First-principles data

r²SCAN gives monoclinic U2TiO6 (uranium titanium oxide) (C2/c, no. 15) a mass density of 9.05 g cm⁻³, a signed distance to the hull of all other phases (positive above) of 13 meV/atom and a cohesive energy per atom of 7.18 eV atom⁻¹.

r²SCAN predicts that rhombohedral Gd4PdSb4 (gadolinium palladium antimonide) (R3m, no. 160) has a V/N of 28.8 Å^3/atom.

r²SCAN predicts that orthorhombic BeClF (P212121, no. 19) has a V/N of 16.5 Å^3/atom.

r²SCAN predicts that cubic Lu6Ni16Si7 (lutetium nickel silicide) (Fm-3m, no. 225) has an enthalpy of formation of -0.72 eV atom⁻¹.

r²SCAN gives orthorhombic Lu-Sc-Pd compound LuScPd (Pnma, no. 62) a mass density of 8.24 g cm⁻³, a signed distance to the hull of all other phases (positive above) of -11 meV/atom, a cohesive energy per atom of 4.81 eV atom⁻¹ and an electronic DOS g(EF) of 1.03 per eV per atom.

r²SCAN+rVV10 gives CsRbAu2 (P4/mmm) a mass density of 7.34 g cm⁻³ and a cohesive energy per atom of 2.59 eV atom⁻¹.

r²SCAN predicts that Ni3S2 (R32) has an enthalpy of formation of -0.43 eV atom⁻¹. When Ni3S2 (R32) is measured, the formation enthalpy is -216 kJ/mol, or -0.4477 eV/atom (298 K).

r²SCAN+rVV10 predicts that CdCl2-type cobalt chloride has a mass density of 3.51 g cm⁻³, a signed distance to the hull of all other phases (positive above) of -230 meV/atom and a cohesive energy per atom of 3.61 eV atom⁻¹. Experimentally, it has a density of 3.356 g/cm³ (hexagonal, 298 K) and a cohesive energy of 3.47 eV per atom.

r²SCAN gives BaCu5Ge3 (Cmcm) a mass density of 7.30 g cm⁻³, a signed distance to the hull of all other phases (positive above) of 25 meV/atom, a cohesive energy per atom of 3.89 eV atom⁻¹ and an electronic DOS g(EF) of 0.33 per eV per atom.

r²SCAN+rVV10 gives orthorhombic GaTeCl (Pnnm, no. 58) a V/N of 28.7 Å^3/atom. Experimentally, it has a volume of 28.80 Å³/atom (diffraction).

r²SCAN predicts that cubic KCaSb (potassium calcium antimonide) (F-43m, no. 216) has a mass density of 2.85 g cm⁻³, a signed distance to the hull of all other phases (positive above) of 144 meV/atom and a cohesive energy per atom of 2.67 eV atom⁻¹.

r²SCAN predicts that rock-salt zirconium nitride (Fm-3m, no. 225) has a computed band-gap energy of 0.00 eV. Experiment gives it a band gap of 0 eV (NaCl type, a metal, no gap).

r²SCAN gives orthorhombic EuYCo2O6 (europium yttrium cobalt oxide) (Pmc21, no. 26) a mass density of 7.24 g cm⁻³, a signed distance to the hull of all other phases (positive above) of 2 meV/atom and a cohesive energy per atom of 5.71 eV atom⁻¹.

r²SCAN+rVV10 gives orthorhombic MnAs2S4 (Ibam, no. 72) a maximum local moment m_max of 4.09 μB, a net magnetization of 0.00 T and a lowest energy among non-FM spin configurations, referenced to FM of -152 meV per magnetic atom.

r²SCAN predicts that tetragonal Sc-In compound ScIn3 (I4/mmm, no. 139) has a shear modulus of 36 GPa and a modulus of elasticity of 91 GPa.

r²SCAN+U gives tetragonal CrRuO4 (chromium ruthenium oxide) (P-421m, no. 113) a V/N of 10.2 Å^3/atom.

r²SCAN gives monoclinic LiMnTe2 (lithium manganese telluride) (Pc, no. 7) a V/N of 27.6 Å^3/atom.

r²SCAN predicts that cubic Co2MnO4 (manganese cobaltite) (Fd-3m, no. 227) has an enthalpy of formation of -1.57 eV atom⁻¹.

r²SCAN predicts that orthorhombic Co4H (cobalt hydride) (Ibam, no. 72) has an enthalpy of formation of 0.13 eV atom⁻¹.

HSE gives monoclinic SrNa2P4O12 (C2, no. 5) an enthalpy of formation of -2.45 eV atom⁻¹.

r²SCAN predicts that Li3Mn3BiAs2 (P-62m) has a computed min. direct gap of 0.63 eV.

r²SCAN predicts that rhombohedral KCl3 (potassium trichloride) (R-3m, no. 166) has a V/N of 27.2 Å^3/atom.

r²SCAN+U gives monoclinic FeO2 (iron dioxide) (P2/c, no. 13) a maximum local moment m_max of 3.83 μB, a net magnetization of 0.00 T and a lowest energy among non-FM spin configurations, referenced to FM of -7 meV per magnetic atom.

r²SCAN predicts that monoclinic LaLu3O6 (lanthanum lutetium oxide) (P21/m, no. 11) has a V/N of 13.6 Å^3/atom.

GGA-PBE predicts that orthorhombic ErSF (Pnma, no. 62) has a V/N of 19.4 Å^3/atom. Measurements on ErSF (P4/nmm) find a volume of 15.94 Å³/atom (diffraction).

r²SCAN+U predicts that NaFeO3 (Fd-3m) has a net magnetic moment μ of 0.60 Bohr magnetons per atom.

r²SCAN gives LiGaH4 (Cmcm) a mass of H2 liberated in step 1 per unit mass of starting material of 4.10 %.

HSEsol gives PdPtS2 (P42/m) a V/N of 16.7 Å^3/atom.

r²SCAN+U predicts that Na2CuFeO4 (C2/m) has a V/N of 10.3 Å^3/atom.

r²SCAN+U predicts that Rb2Os2Mo6O27 (P-1) (element: O) has a Vzz(O) of 4.92 10²¹ V/m², an oxygen quadrupole asymmetry parameter of 0.10, a ¹⁷O quadrupolar coupling constant of 3.05 MHz and a highest ¹⁷O nuclear quadrupole resonance frequency of 0.91 MHz.

r²SCAN+rVV10 predicts that cubic perovskite RbPbCl3 (Pm-3m) has a fraction of lead s states at the valence band edge of 33 %.

r²SCAN gives hexagonal WC (P-6m2) (no spin) a shear modulus of 297 GPa and a modulus of elasticity of 715 GPa. As measured, WC (P-6m2) has a shear modulus of 270 GPa (ceramic, typical value) and a Young's modulus of 703 GPa (298 K).